Computed values

In experiments on C12H14N4O6Zn (P-1) at ambient pressure, the volume is 10.34 Å³/atom (273 K, diffraction). Calculations on C<sub>12</sub>H<sub>14</sub>N<sub>4</sub>O<sub>6</sub>Zn in P-1 (P = 2 GPa) with rVV10 yield an average volume per atom of 8.6 Å³ per atom.
Calculations on Cd<sub>2</sub>AlBiO<sub>6</sub> in R3 with SevenNet-0 (machine-learned potential) yield an average volume per atom of 12.3 Å³ per atom.